DFT results

DFT (PBEsol) predicts that Ga2AlBAs4 in P3m1 (-4.5% uniaxial strain along [1-100]) has a computed band gap of 0.0 eV.
PBEsol+U gives Zn5CdS6 in #156 (under 1.5 GPa) a computed band gap of 1.7 eV.
HSE06@PBE gives baddeleyite-type TaNO a computed band gap of 3.3 eV. In experiments on it, the band gap is 2.29 eV.
DFT (PBEsol) predicts that AlGa2N3 in #119 has a computed band gap of 2.4 eV. Measurements on AlGa2N3 (alloy, P63mc) find a band gap of 4.09 eV (film, photoluminescence peak).
DFT (PBE) gives 15R-ZnS a computed band gap of 2.0 eV. In the lab, ZnS (phase not stated) shows a band gap of 3.8 eV (n-type).
DFT (PBE) gives Ge2ZrTiO6 in P4mm a computed band gap of 1.7 eV.
vdW-DF-C09 predicts that Ni2CN in P4/mmm has a computed band gap of 0.0 eV.
DFT (r2SCAN) predicts that MoNbCN in #156 (uniaxial strain ∥ [0001]: +1%) has a computed band gap of 0.0 eV.
hybrid DFT (HSE06) predicts that AlInO3 in #161 has a computed band gap of 4.1 eV.
r²SCAN+rVV10 predicts that GaIn3Se3S in #156 has a computed band gap of 0.9 eV.
PBE0@PBE predicts that Al4Ga4P7As in #156 (uniaxial strain ∥ [0001]: +0.5%) has a computed band gap of 2.5 eV.
rSCAN gives SnSi3C2Ge2 in #25 (+2.4% (001) biaxial strain) a computed band gap of 0.0 eV.
DFT (PBE) predicts that ZnMgSi2N4 in #7 has a computed band gap of 3.4 eV.
LAK gives ScGe2BiO6 in #38 a computed band gap of 0.0 eV.
DFT (r2SCAN) gives AlGe2TaO6 in #225 (in the ScGe2TaO6 lattice) a computed band gap of 2.1 eV.
hybrid DFT (HSE06) gives wurtzite AlAs in #186 (in the GaAs lattice) a computed band gap of 2.5 eV. In the lab, unstrained AlAs (zinc blende, F-43m) shows a band gap of 2.1 eV (photoresponse of surface barrier contact).
GW (G0W0 from LDA) gives AlGaInP3 in #156 (-2% (0001) biaxial strain) a computed band gap of 1.8 eV.
DFT (LDA) predicts that a nanosheet of ReTe2 has a computed band gap of 0.0 eV.
DFT (PBEsol) predicts that TiO2 in #154 (+2.4% biaxial (11-20) strain at constant perpendicular cell length) has a computed band gap of 3.2 eV. Experiment gives unstrained TiO2 (phase not stated) a band gap of 3.2 eV (bulk).
rev-vdW-DF2 predicts that VMo2WTe8 in #25 has a computed band gap of 0.0 eV.
GW (G0W0 from PBE) predicts that SnHfS4 in #7 has a computed band gap of 0.7 eV.
DFT (PBE) predicts that GaSc2N3 in #139 (in the Sc2AlN3 lattice) has a computed band gap of 0.4 eV.
DFT (PBE) gives Sn2PdIn5 in #25 a computed band gap of 0.0 eV.
DFT (PBEsol) predicts that Ni2Co2SiGe3 in #6 (-3% axial strain along [010] at fixed cross-section) has a computed band gap of 0.0 eV.
DFT (r2SCAN) predicts that AlInTi4O2 in #187 (+1.6% (10-10) biaxial strain) has a computed band gap of 0.0 eV.
GLLB-SC gives AlAsO4 in #82 (in the AlPO4 lattice) a computed band gap of 7.8 eV.
DFT (LDA) gives V2Ti2HfN5 in #166 a computed band gap of 0.0 eV.
GW (G0W0 from PBE) gives AlGaIn2O6 in #146 a computed band gap of 3.7 eV.
DFT (PBE) gives NbLuO4 in #65 (under 1.5 GPa) a computed band gap of 2.1 eV.
DFT (PBE) gives ZrPb2SiO6 in #99 a computed band gap of 2.1 eV.
HSE06@PBE predicts that AlGa3P4 in #25 has a computed band gap of 2.3 eV.
PW91 gives PbGeCSi in P3m1 (-2.4% biaxial strain in the (0001) plane) a computed band gap of 0.0 eV.